{"formula": "cubic AlAs", "case": "-1% (001) biaxial strain", "xc": "GFN1-xTB (tight binding)", "volume [Å³/atom]": 21.5, "observed": "unstrained AlAs (F-43m): volume 22.67 Å³/atom (diffraction)"}
{"formula": "PbSi9", "sg": "C2", "xc": "PET-OMAD-S (machine-learned potential)", "volume [Å³/atom]": 16.6}
{"formula": "Zn2CdWO6", "sg": "Imm2", "xc": "SevenNet-0 (machine-learned potential)", "volume [Å³/atom]": 16.0}
{"formula": "Mn2P", "sg": "P-62m", "case": "in the ferromagnetic phase", "xc": "RPBE", "volume [Å³/atom]": 11.8, "observed": "Mn2P (P-62m): volume 12.26 Å³/atom (diffraction)"}
{"formula": "cubic KTaO3", "case": "-1.6% (001) biaxial strain", "xc": "MACE-MPA-0 (machine-learned potential)", "volume [Å³/atom]": 12.8, "observed": "unstrained KTaO3 (Pm-3m): volume 12.69 Å³/atom (298 K, diffraction)"}
{"formula": "Au3Cd", "sg": "Fm-3m", "xc": "TPSS", "volume [Å³/atom]": 18.1, "observed": "Au3Cd (P4/mmm): volume 17.46 Å³/atom (diffraction)"}
{"formula": "AgGaS2", "sg": "R3m", "xc": "PBE", "volume [Å³/atom]": 19.6, "observed": "AgGaS2 (I-42d): volume 21.15 Å³/atom (diffraction)"}
{"formula": "Ti3Co3Ge2Si", "sg": "P-62m", "case": "-1.5% biaxial strain in the (0001) plane", "xc": "MACE-MPA-0 (machine-learned potential)", "volume [Å³/atom]": 13.4}
{"formula": "Co2PtNi", "sg": "C2/m", "xc": "EAM (force field)", "volume [Å³/atom]": 11.7}
{"formula": "W2TeO9", "sg": "Cmmm", "case": "-3.6% strain applied along the [001] axis", "xc": "PET-OMat-S (machine-learned potential)", "volume [Å³/atom]": 14.9}
{"formula": "LuNbO4", "sg": "P-4m2", "xc": "PBEsol", "volume [Å³/atom]": 11.1}
{"formula": "LaRh2Ge2", "sg": "I4/mmm", "xc": "PBEsol", "volume [Å³/atom]": 18.2}
{"formula": "Cd4S3Se", "sg": "P3m1", "xc": "Stillinger-Weber (force field)", "volume [Å³/atom]": 25.5}
{"formula": "HfZrAs3Se", "sg": "P4mm", "case": "+3% (110) biaxial strain", "xc": "PET-OMat-S (machine-learned potential)", "volume [Å³/atom]": 20.4}
{"formula": "3C-GaP", "case": "-2% (110) biaxial strain", "xc": "GFN1-xTB (tight binding)", "volume [Å³/atom]": 21.9, "observed": "unstrained GaP (F-43m): volume 20.24 Å³/atom (diffraction)"}
{"formula": "B1 ZrN", "case": "+1.5% strain applied along the [001] axis", "xc": "rev-vdW-DF2", "volume [Å³/atom]": 12.3, "observed": "unstrained ZrN (Fm-3m): volume 11.99 Å³/atom (diffraction)"}